Computed values

* tetragonal LaOF in P4/nmm: PBE cell volume per atom 16.3 Å³ per atom; vs experiment: volume = 16.32 Å³/atom (diffraction)
* ZrSnGeSi3N8 in R3m, -1.2% uniaxial strain along [0001]: PET-OMAD-S (machine-learned potential) cell volume per atom 10.2 Å³ per atom
* LaYAl2O6 in I-42m, no. 121, -0.8% strain applied along the [100] axis: SevenNet-0 (machine-learned potential) cell volume per atom 10.7 Å³ per atom
* TaVMoO8 in Cm, no. 8, (100)-plane biaxial strain: -1.5%: PET-OMat-S (machine-learned potential) cell volume per atom 13.5 Å³ per atom
* Ni3Cu3Sn2 in Amm2, no. 38, (001)-plane biaxial strain: -1.5%: PET-OMat-S (machine-learned potential) cell volume per atom 13.4 Å³ per atom
* In2NAs in P-4m2, no. 115: PET-OMAD-S (machine-learned potential) cell volume per atom 21.2 Å³ per atom
* Sc2GeSiO7 in Cm, no. 8: rigid-ion Morse (force field) cell volume per atom 12.1 Å³ per atom
* K2NiF4-type La2CoO4, (110)-plane biaxial strain: -1%: PBE cell volume per atom 13.3 Å³ per atom; vs experiment: unstrained La2CoO4 (Cmce): volume = 13.50 Å³/atom (diffraction)
* Sc2InN3 in P-3m1, no. 164: PBEsol cell volume per atom 11.6 Å³ per atom
* cubic SrTiO3 in Pm-3m: r2SCAN+rVV10 cell volume per atom 11.9 Å³ per atom; vs experiment: volume = 11.91 Å³/atom (diffraction)
* zinc-blende GaP in F-43m: PBEsol cell volume per atom 20.1 Å³ per atom; vs experiment: volume = 20.24 Å³/atom (diffraction)
* Ti4AlN5 in R-3m, no. 166: PBEsol cell volume per atom 9.1 Å³ per atom
* indium nitride (InN), -1.5% strain applied along the [0001] axis: LAK cell volume per atom 16.1 Å³ per atom; vs experiment: unstrained InN (P63mc): volume = 15.39 Å³/atom (diffraction)
* strontium peroxide (SrO2) in I4/mmm, no. 139: vdW-DF-cx cell volume per atom 14.0 Å³ per atom; vs experiment: volume = 13.76 Å³/atom (diffraction)
* Pb4Sn3Se7 in R-3m, no. 166: MACE-MPA-0 (machine-learned potential) cell volume per atom 29.1 Å³ per atom
* LaAlO3 in P3m1: PBEsol cell volume per atom 13.0 Å³ per atom; vs experiment: LaAlO3 (Pm-3m): volume = 11.11 Å³/atom (diffraction)
* niobium phosphide (NbP) in I4_1md, no. 109, (001)-plane biaxial strain: -1%: PET-MAD-S 1.6 (machine-learned potential) cell volume per atom 15.8 Å³ per atom
* ZnS in P63mc, -0.8% biaxial strain in the (11-20) plane: Stillinger-Weber (force field) cell volume per atom 19.6 Å³ per atom; vs experiment: unstrained ZnS (16-layer polytype, P63mc): volume = 19.78 Å³/atom (diffraction)
* Li2PbNAs in P4/mmm, no. 123: optB88-vdW cell volume per atom 17.1 Å³ per atom
* β-tin-type InSb in I-4m2, +0.8% biaxial strain in the (001) plane: PBE+D3(BJ) cell volume per atom 27.4 Å³ per atom; vs experiment: unstrained InSb (F-43m): volume = 34.12 Å³/atom (diffraction)
* Zn4SiGe3N8 in P1, no. 1, -1.2% strain applied along the [010] axis: r2SCAN cell volume per atom 11.6 Å³ per atom
* CaAl2ZrO6 in P4/mmm, no. 123: PBEsol cell volume per atom 9.7 Å³ per atom
* sulfur (S) in P3_221, no. 154: PBEsol (remark: doubtful) cell volume per atom 24.9 Å³ per atom; vs experiment: S (Fddd): volume = 25.32 Å³/atom (diffraction)
* lead zirconate (PbZrO3) in Amm2, no. 38, +0.75% strain applied along the [010] axis: PET-OMat-S (machine-learned potential) cell volume per atom 15.0 Å³ per atom; vs experiment: unstrained PbZrO3 (Amm2): volume = 14.36 Å³/atom (diffraction)